Simulation summary

| Compound | Space group | experiment | Functional | Atomic volume [Å3/atom] |
|---|---|---|---|---|
| Tl2Bi3O4Br3 | P4/mmm | - | r2SCAN+rVV10 | 22.1 |
| La2CdSe4 | I-42d | - | DFT-r2SCAN | 26.8 |
| SrI2 | Pnma | volume = 42.38 Å³/atom (diffraction) | r2SCAN+rVV10 | 38.2 |
| VMoS2Br2 | Imm2 | - | r2SCAN+D4 | 20.5 |
| NaGdSe2 | R-3m | - | DFT-PBE | 26.6 |
| MgHgSiS4 | I-4 | - | r2SCAN+rVV10 | 23.6 |
| ZrMn2FeIr4 | I4/mmm | - | DFT-r2SCAN | 14.9 |
| LaNi4Pd | Cmmm | - | DFT-PBE | 15.3 |